[r²SCAN+rVV10] PdCu₃ (space group P4/mmm, No. 123), biaxially strained by -2% in the (001) plane: density of states within about 0.4 eV of the Fermi level = 0.307 states/eV per atom
[PET-MAD-S 1.6 (machine-learned potential)] CsCl-type AgSc: volume = 20 Å³ per atom [experiment: volume 19.86 Å³/atom (diffraction)]
[r2SCAN] LaPd₂Ge₂ (space group I4/mmm, No. 139), (100) face, 6.5-Å-thick slab: mean distance to the nearest neighbour = 2.618 Å, distance between the film's outermost nuclei = 4.612 Å, shortest distance between two atoms = 2.436 Å
[PBE] CoCu (space group P-6m2): density of states within about 0.2 eV of the Fermi level = 0.976 states/eV per atom, mean Fermi velocity = 3.301 10⁵ m/s, spin polarisation near the Fermi level = -66.06 %, largest spin moment on one atom = 1.600 μB
[PET-MAD-S 1.6 (machine-learned potential)] Bi₄SeS₃I₄ (space group Pm, No. 6) (remark: doubtful: the cell and its end members may not have kept one structure): energy of mixing from BiSI and BiSeI in the Pnma structure = 1.917 meV/atom
[PBE] SiO₂ (space group P6₃22, No. 182), point defect S(O) (site 2 of 2), site fraction 1/24: substitution energy = 4.3 eV
[PBE+D2] CdO, (110) surface slab, thickness ~14 Å, Cu replacing the outermost Cd atoms: work function = 5.5 eV
[PBE+D3(BJ)] Al4Se3S (space group P3m1), neutral Al vacancy (site 3 of 4), 32-atom cell: mean outward shift of the defect site's first shell of neighbours = -0.668 Å, largest shift of a host atom = 1.224 Å
[PBEsol] ScS (space group Immm, No. 71), point defect Zr(Sc), 6.25% Zr doping, -0.75% biaxial strain in the (110) plane: lattice constant a = 3.616 Å, lattice constant b = 3.668 Å, lattice constant c = 5.114 Å, mean distance from the doped site to its 6 nearest neighbours = 2.596 Å, change in volume per atom = 0.049 %
[SevenNet-l3i5 (machine-learned potential)] Mg₃SiO₅ (space group P4/nmm, No. 129): bulk modulus = 136 GPa
[PBEsol] Ca₃H₂I₄ (space group I4/mmm, No. 139), (100) face, 8.9-Å-thick slab: electron affinity = 3.0 eV
[PBE] epsilon-Ag₃Sn (space group Pmmn, No. 59), (100) face, 7.3-Å-thick slab: mean distance to the nearest neighbour = 2.979 Å, distance between the film's outermost nuclei = 5.129 Å, shortest distance between two atoms = 2.914 Å
[r²SCAN+D3(BJ)] TiSn₂Se₆ (space group P3̄m1, No. 164), point defect P(Se) (site 3 of 3), site fraction 1/24 (remark: doubtful: the moment doesn't fit the electron count, so bands are partly filled on this k-mesh): calculated widest gap near the Fermi level = 0.213 eV, calculated gap between filled and empty levels = 0.000 eV
[PBEsol] Sn₃Si₂CGe₄ (space group Imm2, No. 44): volume = 22 Å³ per atom
[GFN1-xTB (tight binding)] diamond-cubic Ge (space group Fd3̄m, No. 227): density of states within about 0.4 eV of the Fermi level = 0.061 states/eV per atom, shear modulus (Hill average) = 33.08 GPa, Young's modulus (Hill average) = 85.65 GPa, elastic constant C11 = 104.2 GPa, elastic constant C12 = 52.02 GPa, elastic constant C44 = 38.78 GPa [experiment: shear modulus 54.5 GPa (isotropic aggregate from single-crystal elastic data), Young's modulus 132 GPa, C11 129 GPa (diamond), C12 47.7 GPa (diamond, single crystal), C44 67 GPa (cubic, single crystal, 298 K, adiabatic)]
[PBEsol] t-LaNbO₄, (001) face, 5.7-Å-thick slab: surface energy = 0.7 J/m²
[PBEsol] Ru2ZnSi (space group P4/mmm), (110) surface, 4.1 Å film: calculated band gap = 0.0 eV
[PBEsol] HfZrSi2O8 (space group I-4m2), Al substituting for Si (site 2 of 2), 1 in 6: lattice constant a = 6.597 Å, lattice constant c = 6.028 Å, mean distance from the doped site to its 4 nearest neighbours = 1.732 Å, change in volume per atom = 1.149 %
[HSE06] ScHgGaO₄ (space group R3m, No. 160), (112̄0) face, 8.3-Å-thick slab: ionization potential = 7.0 eV
[PET-MAD-S 1.6 (machine-learned potential)] WSiC₂ (space group P3m1, No. 156): shear modulus (Hill average) = 92.49 GPa, Young's modulus (Hill average) = 245.3 GPa, elastic constant C11 = 383.1 GPa, elastic constant C12 = 150.2 GPa, elastic constant C13 = 138.5 GPa, elastic constant C33 = 508.0 GPa
[PBEsol] 3C-AlN, (110) face, 12.4-Å-thick slab: ionization potential = 5.7 eV [experiment: AlN (P63mc): ionisation energy 9.5 eV (air-exposed epitaxial film, unchanged after sputter and anneal, synchrotron ARUPS)]
[SevenNet-l3i5 (machine-learned potential)] rocksalt TiN, (001) face, 10.6-Å-thick slab: surface energy = 1.7 J/m²
[PBE] cubic SrTiO₃, point defect Bi(Ti), with 25% bismuth: lattice constant a = 4.049 Å, mean distance from the doped site to its 6 nearest neighbours = 2.147 Å, change in volume per atom = 8.725 %
[PBEsol] CoNiSi₄ (space group C2/m, No. 12), (100) face, 12.3-Å-thick slab: mean distance to the nearest neighbour = 2.280 Å, distance between the film's outermost nuclei = 10.59 Å, shortest distance between two atoms = 2.244 Å